Calculated properties

Task: estimate the HSE06 hybrid DFT result for O_i (q = 0) in Ca2Pt3Zn in No. 166 (simulation box of 24 atoms).
Answer: electronic DOS in a window of about ±0.4 eV centered on the Fermi energy 0.283 states/eV per atom

Task: estimate the MS0 result for the (1 1 0) surface of Y2Ni3 in No. 64 (film thickness 8.8 Å).
Answer: workfunction 3.3 eV

Task: estimate the DFT-LDA result for V_Se (q = 0) in Ge3SSeTe in No. 8 (simulation box of 24 atoms).
Answer: calculated occupied-unoccupied gap 0.193 eV

Task: estimate the HSE06 hybrid DFT result for the (10-10) surface of Y3Rh2NiIn3 in No. 189 (film thickness 6.4 Å) (remark: doubtful: it includes the strain energy of another functional's geometry).
Answer: surface energy 1.4 J m-2

Q: What does optB88-vdW give for a (10-11) film of Sr4In2Ga (film thickness ~14 Å, plane indexed on the ordered lattice, La replacing the outermost Sr atoms)?
A: The workfunction is 2.4 eV.

Task: estimate the r2SCAN meta-GGA result for Hf8C3As2N3 in No. 164.
Answer: lattice constant a 3.324 angstrom and c-axis lattice parameter 22.80 angstrom

Task: estimate the HISS result for a sheet of ZnPS3 in No. 2 (layer number N = 1).
Answer: calculated E_g (direct) 4.924 eV

Task: estimate the r2SCAN meta-GGA result for Ga2SiSe in No. 122.
Answer: C44 47.63 GPa, Poisson's ratio ν_H in the Hill approximation 0.252, longitudinal wave velocity of the polycrystalline aggregate 5.111 km/s, aggregate shear-wave velocity V_S 2.942 km/s, θ_D from the mean sound velocity 341.2 K and direction-averaged hole mass m_h (harmonic mean) 0.203 m₀

Q: What does DFT-LDA give for Cl_S in Ti5S4 in No. 87 (sublattice concentration 1/12)?
A: The electronic DOS in a window of about ±0.4 eV centered on the Fermi energy is 0.729 states/eV per atom.

Q: What does r2SCAN+rVV10 give for the (0 0 1) surface of V4Rh4Co in No. 139 (film thickness 5.5 Å) (remark: doubtful)?
A: The workfunction is 4.4 eV.

Q: What does DFT (PBEsol) give for Sb_Si (4-fold site) in Zr2NiSi2 in No. 12 (sublattice concentration 1/12)?
A: The electronic DOS in a window of about ±0.4 eV centered on the Fermi energy is 0.551 states/eV per atom.

Task: estimate the r2SCAN-L result for Ni5Al3 in No. 55.
Answer: electronic DOS in a window of about ±0.4 eV centered on the Fermi energy 0.456 states/eV per atom

Task: estimate the DFT (PBEsol) result for SnPb2P2Se6 in No. 143.
Answer: aggregate shear-wave velocity V_S 1.327 km/s and θ_D from the mean sound velocity 147.7 K

Task: estimate the PET-OMat-S (machine-learned potential) result for v_Al (q = 0) (site 1 of 2) in VFe4Al3 in No. 123 (relative to the pure elements, supercell of 32 atoms).
Answer: E_f 3.3 eV

Q: What does r2SCAN+rVV10 give for Cu2Ag3PdSn2 in No. 6 (remark: doubtful: it includes the strain energy of another functional's geometry)?
A: The mixing enthalpy with respect to Pmm2 Cu3Ag3Sn2 and Pmm2 Ag3Pd3Sn2 is -11.52 meV atom⁻¹.

Task: estimate the DFT (PBEsol) result for the (1 0 0) surface of ErSF in No. 129 (film thickness 5.6 Å) (remark: not the ground state).
Answer: average nearest-neighbor distance 2.425 angstrom, slab thickness between the outermost nuclei 5.762 angstrom and shortest interatomic distance d_min 2.184 angstrom

Task: estimate the r2SCAN meta-GGA result for Ca_Hf in ferroelectric orthorhombic HfO2 (sublattice concentration 1/8).
Answer: net μ_spin per cell 2 μB and maximum local spin moment 0.488 μB

Task: estimate the r2SCAN meta-GGA result for a (101) film of RuIrCu (about 10 Å thick, with silver in place of the outermost copper).
Answer: workfunction 4.6 eV

Q: What does HSE06 hybrid DFT give for Li_Mg (next to 6 Mg and 8 Zn) in Mg5PtZn4 in No. 123 (sublattice concentration 1/20) (remark: doubtful)?
A: The electronic DOS in a window of about ±0.4 eV centered on the Fermi energy is 0.236 states/eV per atom.

Task: estimate the r2SCAN meta-GGA result for the (110) surface of Pd4AgO8 in C2/m (15.6 Å film).
Answer: surface energy 1.0 J m-2

Q: What does HISS give for V_Ta (q = 0) in Ti8Ta2C5 in No. 2 (simulation box of 30 atoms)?
A: The electronic DOS in a window of about ±0.4 eV centered on the Fermi energy is 0.422 states/eV per atom.

Q: What does HSE06 hybrid DFT give for the (0 1 0) surface of BeGeN2 in No. 33 (film thickness 5.9 Å)?
A: The calculated E_g (direct) is 3.868 eV.
As measured, bulk BeGeN2 (Pmc21) has a band gap of 4.9 eV (powder, diffuse reflectance).

Task: estimate the PBE0-1/3 result for Ga6PSb3As2 in No. 5.
Answer: mixing enthalpy with respect to C2 Ga6PAs5 and C2 Ga6PSb5 32.84 meV atom⁻¹

Task: estimate the TASK result for Bi_In in rock-salt InN (sublattice concentration 1/16).
Answer: calculated occupied-unoccupied gap 0.000 eV

Task: estimate the DFT (PBEsol) result for Na2Li2PbSb2 in R-3m.
Answer: bulk elastic modulus 29 GPa

Task: estimate the r2SCAN meta-GGA result for MgSO4 in No. 82.
Answer: mean atomic volume 17 Å³ per atom
In the lab, MgSO4 (Pnma) shows a volume of 11.30 Å³/atom (4 K, diffraction).

Q: What does r2SCAN meta-GGA give for the (10-10) surface of Sc6RuGe2 in No. 189 (film thickness 12.5 Å)?
A: The electronic DOS in a window of about ±0.2 eV centered on the Fermi energy is 0.836 states/eV per atom.

Task: estimate the DFT (PBEsol) result for Ti2Rh3Cu in No. 164.
Answer: calculated energy gap 0.0 eV

Task: estimate the r2SCAN meta-GGA result for Sb_Co in D019 WCo3 (sublattice concentration 1/18).
Answer: lattice constant a 5.120 angstrom, c-axis lattice parameter 4.175 angstrom, avg. dopant–NN distance (12 neighbors) 2.638 angstrom and relative change in volume per atom 3.866 %

Task: estimate the r2SCAN+SOC result for H_i (q = 0) in MgHfRhGa in No. 216 (simulation box of 32 atoms).
Answer: electronic DOS in a window of about ±0.4 eV centered on the Fermi energy 0.393 states/eV per atom

Task: estimate the vdW-DF-cx result for the (1 0 1) surface of V5W4Cr in No. 123 (film thickness 11.8 Å).
Answer: electronic DOS in a window of about ±0.2 eV centered on the Fermi energy 0.912 states/eV per atom

Task: estimate the r2SCAN meta-GGA result for the (001) surface of MgSi2O5 in Cmcm (4.8 Å film).
Answer: electron affinity χ 3.7 eV